[DFT (r2SCAN)] KHPO3F [P21]: volume = 14 Å³ per atom [experiment: volume 14.00 Å³/atom (diffraction)]
[r²SCAN+rVV10] orthorhombic TiMnFr2S4 [Fddd]: distance to the next valence band of its spin = 0.08 eV
[DFT (r2SCAN)] monoclinic RuSr2SbO6 [P21/c]: gap slope with pressure = -4.1 meV/GPa, calculated gap slope with log volume = 0.68 eV, calculated least direct gap slope with log volume = 0.59 eV, log moment slope with log volume = 0.72, hydrostatic bulk modulus = 166 GPa
[r²SCAN+rVV10] C9H7AgN2 [P21]: shear modulus = 6.0 GPa, Young's modulus = 15.6 GPa, Poisson ratio = 0.29, density = 2.12 g/cm³, hydrostatic bulk modulus = 9.0 GPa, universal anisotropy index = 9.1